DFT (r2SCAN) predicts that ordered Mg0.75Cd0.25 (Pm-3m, no. 221) has a DOS within ~0.2 eV of E_F of 0.361 states/eV per atom and a Fermi-surface average of v_F of 10.96 10⁵ m/s.
DFT (r2SCAN) predicts that GaAlPAs (Pmm2, no. 25) has a unit cell dimension a of 3.939 Å, a b lattice parameter of 3.939 Å and a lattice constant c of 16.67 Å.
PBE+D3(BJ) predicts that the (11-20) surface of LaAgO2 (R-3m) (7.6 Å film) has an E_vac − E_CBM of 1.7 eV.
PBE+D3(BJ) predicts that antimony on the selenium site (SbSe) in CdSeO3 (Pnma, no. 62) (x_Sb = 12.5%) has a net spin magnetic moment per cell of 1 μ_B and a largest local spin magnetic moment μ_spin of 0.417 μ_B.
PBE+D3(BJ) gives Bi5SbTe9 (Cm, no. 8) a calculated energy gap between occupied and unoccupied states of 0.200 eV.
MACE-MPA-0 (machine-learned potential) predicts that Ru3Ga (I4/mmm, no. 139) has a mean atomic volume of 14 Å³ per atom.
DFT (r2SCAN) predicts that the (110) face of thortveitite-type Mg2As2O7 (15.5 Å thick film) (remark: doubtful: the cells may differ in a second way, such as a distortion that only some of them made, so their differences needn't come from the stated change) has a calculated bandgap energy of 3.7 eV.
DFT-PBE gives manganese on the nickel site (MnNi) in CoNi3Si8 (Pm-3m, no. 221) (1/6 substitution) a unit cell dimension a of 5.403 Å, an average bond length at the dopant site (8 nearest neighbors) of 2.317 Å and a relative change in volume per atom of -0.184 %.
PET-OMat-S (machine-learned potential) gives HfSi2N4 (Pm, no. 6) a ΔH_f of -1.1 eV per atom.
As measured, BN (F-43m) has a volume of 5.91 Å³/atom (diffraction). DFT (LDA) predicts that BN (P-6m2, no. 187) has a mean atomic volume of 9 Å³ per atom.
HSE06+D3(BJ) predicts that a 2D sheet of AsI3 (P-31m, no. 162) (number of layers: 1) (remark: doubtful: the k-points may have missed a band edge, or a crossing of bands) has a valence band maximum below the vacuum level of 6.8 eV.
DFT-PBE predicts that MgZnSn2O6 (R3, no. 146) has a K_0 of 141 GPa.
DFT-PBEsol gives copper on the iridium site (CuIr) in IrCo3GeSi3 (R3, no. 146) (1/4 substitution) a substitution energy E_sub of 1.4 eV.
DFT-PBE gives Y2Al3In3N8 (R-3m, no. 166) a m_h* (harmonic average over directions) of 0.749 m_e.
DFT-PBE gives scandium on the niobium site (Sc_Nb) (site 1 of 2) in Ta3Nb2VC3 (P3m1, no. 156) (1/8 substitution) (remark: doubtful: it includes the strain energy of another functional's geometry) a substitution energy E_sub of 0.5 eV.
DFT-PBEsol predicts that the (100) surface of In2AlSb3 (I-4m2) (9.1 Å film) has a valence band maximum below the vacuum level of 4.6 eV.
DFT-PBE gives In2Ga4PSb4As (Pm) an average bond length from As to its 4 closest atoms of 2.599 Å and an average bond length from Sb to its 4 closest atoms of 2.726 Å.
As measured, Sb2Se2S (alloy, Pnma) has a band gap of 1.25 eV (nanostructure, optical absorption). PBE0 gives Sb2Se2S (Pnma, no. 62) a calculated bandgap energy of 2.1 eV.
DFT-PBE gives Pd2Al3 (C2/m, no. 12) (with -1.5% equibiaxial strain applied parallel to (11-20)) a DOS within ~0.4 eV of E_F of 0.248 states/eV per atom.
DFT-PBE predicts that the (010) face of ordered CoSi0.25Ge0.75 (Cm, no. 8) (9.1 Å thick film) has a work function φ of 4.7 eV.
DFT (r2SCAN) gives a neutral Cu-on-Cr antisite in CuCr2S4 (I41/amd) (28-atom cell, from the pure elements) (remark: doubtful: it includes the strain energy of another functional's geometry) an E_f of 2.9 eV.
PBE+D3(BJ) predicts that a sheet of In2SeS (P21/m) (2 layers) has a mean nearest-neighbour distance of 2.613 Å, a vertical distance between the top and bottom atoms of 7.930 Å and a mean spacing of neighbouring layers of 4.522 Å.
DFT-PBE gives the (100) face of MoPt (Pmma, no. 51) (11.3 Å thick film) a DOS within ~0.2 eV of E_F of 0.974 states/eV per atom.
PET-OMAD-S (machine-learned potential) predicts that a sheet of Bi3SbAs2Se3Te6 has an alloy formation energy referenced to the corresponding BiSbSeTe2 and BiAsSeTe2 sheets of 6.736 meV/atom.
DFT (r2SCAN) gives hafnium on the scandium site (HfSc) in Sc4Ir7Si6 (Im-3m, no. 229) (1/8 substitution) a unit cell dimension a of 8.024 Å, an average bond length at the dopant site (12 nearest neighbors) of 2.864 Å and a relative change in volume per atom of 0.024 %.
DFT-PBEsol gives the (010) surface of C54 TiGe2 (Fddd) (10.7 Å film) a mean nearest-neighbour distance of 2.595 Å, a distance between the top and bottom atomic planes of the slab of 9.723 Å and a closest atom–atom distance of 2.554 Å.
DFT-PBEsol predicts that a neutral Au-on-Se antisite in RbAuSe (Cmcm) (under +1.6% of biaxial strain in the (100) plane, 24-atom cell, from the pure elements) has an E_f of 2.9 eV.
PET-OMAD-S+D3(BJ) (machine-learned potential) predicts that the (10-10) face of ordered Al0.5Ga0.5N (R-3m, no. 166) (3.4 Å thick film) has a surface energy per unit area of 2.6 J m-2.
DFT (r2SCAN) gives a (100) thin film of NbWGe2Si2 (film thickness ~12 Å, plane indexed on the ordered lattice) a DOS within ~0.2 eV of E_F of 0.498 states/eV per atom.
EAM (force field) predicts that the (11-20) face of MgAl (R-3m, no. 166) (9.1 Å thick film) has a surface energy per unit area of 0.7 J m-2.
optB86b-vdW gives a 2D sheet of bulk Janus 3R-MoSSe (number of layers: 4) (remark: doubtful) a valence band maximum below the vacuum level of 3.8 eV.
DFT (r2SCAN) gives the (10-10) face of CdCoO2 (R-3m, no. 166) (5.3 Å thick film) a magnetic moment of 0.7 μ_B/atom.